DFT results

When Ca2F12Li2LuNd [P3, No. 143] is calculated with r2SCAN0, the density is 5.18 g/cm³ and the energy above competing phases is 36 meV/atom.
When NbV4Ga3 intermetallic [P4/mmm, No. 123] is calculated with r2SCAN meta-GGA, the magnetic moment is 0.00 μB per atom.
When CaFe4Al6Si2 [Immm] (double counting: fixed, bands: pbesol, kelvin: 600) is calculated with PBEsol+DMFT at 600 K with a fixed double counting, paramagnetic, the paramagnet's gap by DMFT is 0.0 eV, the mass enhancement by DMFT is 2.46, the electronic heat capacity coefficient γ by DMFT, per formula unit is 114.8 mJ/(mol K²), the paramagnet's largest lasting local moment along one axis by DMFT is 0.92 μB and the largest instantaneous local moment along one axis by DMFT is 1.88 μB.
When the strontium cobalt phosphide Sr5CoP4 [Cmcm, No. 63] is calculated with r2SCAN meta-GGA, the volume is 31.2 Å³ per atom.
We ran r2SCAN meta-GGA on ScGaO2 [P21/c] and found that its formation energy is -2.77 eV per atom.
We ran r2SCAN meta-GGA on the (010) surface of hafnium selenide Hf3Se [Cmcm, No. 63] and found that its surface energy is 1.38 J/m².
We ran r2SCAN meta-GGA on the indium tantalum oxide In2TaO5 [P2/c, No. 13] and found that its volume is 13.4 Å³ per atom.
We ran r2SCAN+rVV10 on the zinc nickel sulfide ZnNi3S4 [C2, No. 5] and found that its largest atomic moment is 1.08 μB and its magnetisation is 0.00 T.
When Nb3Zn [Pm-3n] is calculated with r2SCAN meta-GGA, the bulk modulus is 168 GPa.
When the indium niobium nitride InNb2N3 [P-6m2, No. 187] (non-spin-polarized) is calculated with r2SCAN meta-GGA, the formation energy is -0.79 eV per atom.
When the nickel hafnium oxide NiHf2O6 [I4/mmm, No. 139] is calculated with r2SCAN+U, the volume is 9.8 Å³ per atom.
We ran r2SCAN meta-GGA on the thallium molybdenum oxide Tl2MoO6 [C2/c, No. 15] and found that its volume is 13.3 Å³ per atom.
When CaFe2La3N6P2Ti2 [P4mm, No. 99] is calculated with r2SCAN meta-GGA, the density is 5.51 g/cm³, the cohesive energy is 5.65 eV/atom and the states at Fermi level is 0.33 per eV per atom.
When the magnesium iron nickel phosphide MgFe3Ni3P4 [P-6m2, No. 187] (double counting: fixed, kelvin: 600) is calculated with PBEsol+DMFT at 600 K with a fixed double counting, paramagnetic, the paramagnet's gap by DMFT is 0.0 eV, the mass enhancement by DMFT is 1.70, the electronic heat capacity coefficient γ by DMFT, per formula unit is 30.2 mJ/(mol K²), the paramagnet's largest lasting local moment along one axis by DMFT is 0.70 μB and the largest instantaneous local moment along one axis by DMFT is 1.82 μB.
When the (010) surface of B3BaC2N [Pmma, No. 51] is calculated with r2SCAN meta-GGA, the work function is 1.99 eV.
When CuNO6W [P-1, No. 2] is calculated with r2SCAN+rVV10 (remark: the magnetic order is undecided), the largest atomic moment is 0.69 μB, the magnetisation is 0.08 T and the lead of parallel spins over the best other order is 0.0 meV per magnetic atom.
We ran r2SCAN+U on the lithium copper vanadium oxide Li2CuVO4 [Pna2_1, No. 33] and found that its magnetic moment is 0.00 μB per atom.
When rock-salt magnesium sulphide is calculated with DD-RSH-CAM, the calculated excess of the least direct gap over the band gap by DD-RSH-CAM is 0.97 eV.
When Mn3B7O13I [F-43c] is calculated with r2SCAN+U, the formation energy is -2.49 eV per atom.
As measured, Y2S3 (P21/m) has a volume of 23.57 Å³/atom (293 K, diffraction). When Y2S3 (yttrium sesquisulfide) [R-3c, No. 167] is calculated with SCAN, the volume is 25.3 Å³ per atom.
When the (10-10) surface of N7Si4SrTi [P6_3mc, No. 186] is calculated with r2SCAN meta-GGA, the surface energy is 1.91 J/m².
When Y2NbPd9 [P4/mmm] is calculated with r2SCAN meta-GGA, the volume is 16.5 Å³ per atom.
When SiB2O5 [P3121] is calculated with HSE06 hybrid DFT, the calculated least direct gap is 8.42 eV.
When PdS3Si [Cmmm, No. 65] is calculated with HSE06 with spin-orbit coupling, the calculated band gap is 2.18 eV.